First-principles data

monoclinic ordered Mg0.5Zn0.5O [No. 12] by DFT (LDA) -> volume per atom 9.2 Å³ per atom
cubic AgZnAs [No. 216] by DFT-PBEsol -> volume per atom 19.0 Å³ per atom
zinc blende indium(III) phosphide by PBE+D4 -> volume per atom 25.5 Å³ per atom [experimental value: volume 25.41 Å³/atom (diffraction)]
cubic potassium antimonide [No. 225] by optB88-vdW -> volume per atom 37.0 Å³ per atom [experimental value: volume 38.29 Å³/atom (diffraction)]
Zn3SeTe2 [P3m1] by PET-OMAD-S (machine-learned potential) -> volume per atom 26.1 Å³ per atom
tetragonal TiNbCo4Al2 [No. 115], -0.5% (001) biaxial strain by DFT-PBE -> volume per atom 12.8 Å³ per atom
SnGeSi [Cm], +1.6% biaxial strain in the (100) plane by GFN1-xTB (tight binding) -> volume per atom 26.1 Å³ per atom
cubic ordered Sc0.75In0.25N [No. 221], -0.8% (001) biaxial strain by WC -> volume per atom 11.5 Å³ per atom
monoclinic Nb3AsP2 [No. 5] by PET-OMAD-S (machine-learned potential) -> volume per atom 16.1 Å³ per atom
trigonal Mg5ZnO6 [No. 157], at 20 GPa by DFT-PBE -> volume per atom 10.1 Å³ per atom
tetragonal SrCaRu2O6 [No. 121], -2.4% (001) biaxial strain by MACE-MPA-0 (machine-learned potential) -> volume per atom 11.9 Å³ per atom
FeCo2Ni4Au [Pmm2], +2% biaxial strain in the (100) plane by DFT-PBEsol -> volume per atom 11.5 Å³ per atom
monoclinic Zr3TiO6Se2 [No. 6] by DFT (r2SCAN) -> volume per atom 15.2 Å³ per atom
trigonal Zn2GeTe3 [No. 156] by rev-vdW-DF2 -> volume per atom 31.7 Å³ per atom
rhombohedral ordered Ge0.2Si0.8 [No. 160] by DFT-PBEsol -> volume per atom 20.5 Å³ per atom
GeSi4C4Sn [P3m1] by GFN1-xTB (tight binding) -> volume per atom 13.4 Å³ per atom